Computed values

compound  space group  case  theory  remark  highest-frequency Γ mode without LO–TO splitting [1/cm]  measured
TaNbO4  P21/c  -  MACE-MPA-0 (machine-learned potential)  without LO-TO splitting  592  -
cubic Sc3BSn  Pm-3m  -  DFT-PBEsol  without LO-TO splitting  488  -
tetragonal YCoGa5  P4/mmm  P = 1.5 GPa  PET-MAD-S 1.6 (machine-learned potential)  without LO-TO splitting  258  -
hexagonal Co2AlCu  P-6m2  -  EAM (force field)  without LO-TO splitting  320  -
orthorhombic GaAl2AsSb2  Imm2  -  DFT-r2SCAN  without LO-TO splitting  351  -
2H-MoTe2  P63/mmc  +4.5% biaxial strain in the (0001) plane  rev-vdW-DF2  without LO-TO splitting  275  unstrained MoTe2 (P63/mmc): highest zone-centre phonon = 290 cm⁻¹ (micro-Raman)
α-Si3N4  -  -1% (10-10) biaxial strain  DFT-PBEsol  without LO-TO splitting  1031  unstrained Si3N4 (P31c): highest zone-centre phonon = 1034 cm⁻¹ (powder, Raman spectroscopy at room temperature)
delafossite CuInO2  R-3m  +1.6% biaxial strain in the (11-20) plane, other dimensions held  PBEsol+D3  without LO-TO splitting  617  unstrained CuInO2 (3-layer polytype, R-3m): highest zone-centre phonon = 678 cm⁻¹ (powder, Raman)
2H-WSe2  -  under uniaxial strain of +1.6% in the [1-100] direction, other dimensions fixed  GFN1-xTB (tight binding)  without LO-TO splitting  308  unstrained WSe2 (P63/mmc): highest zone-centre phonon = 310 cm⁻¹ (resonant Raman scattering)
wurtzite ZnSe  P63mc  -  DFT-PBEsol  without LO-TO splitting  213  ZnSe (zincblende, F-43m): highest zone-centre phonon = 207 cm⁻¹ (Raman scattering)
rock-salt RbH  -  +1.5% equibiaxial strain in (001), other strain components zero  vdW-DF-cx  without LO-TO splitting  437  -
rhombohedral ordered Ga1.5Al0.5S3  R3  -  MACE-MPA-0 (machine-learned potential)  without LO-TO splitting  340  -
rhombohedral Co2PtNi  R3m  -  MACE-MPA-0 (machine-learned potential)  without LO-TO splitting  246  -
MnBr2  -  ultrathin sheet, isotropic in-plane strain of +0.5%  DFT-PBE  without LO-TO splitting  216  -
orthorhombic IrNiGe  Pmn21  -  PET-OMat-S (machine-learned potential)  without LO-TO splitting  258  -
cubic ordered ZnSe0.25S0.75  P-43m  P = 15 GPa  DFT-PBEsol  without LO-TO splitting  389  -